optB88-vdW gives orthorhombic MgGeN2 (biaxially strained by +3% in the (100) plane, cell otherwise fixed) a strain energy Es of 22.41 meV atom⁻¹ and a ⟨σ∥⟩ (tension positive) of 9.383 GPa.

GGA-PBE gives CdZnSSe (Pmm2) (+3.6% uniaxial strain along [010]) a calculated minimum direct band gap of 0.933 eV. Experimentally, Cd0.5Zn0.5S0.5Se0.5 (wurtzite, P63mc) has a band gap of 2.45 eV (film, 300 K, optical transmission).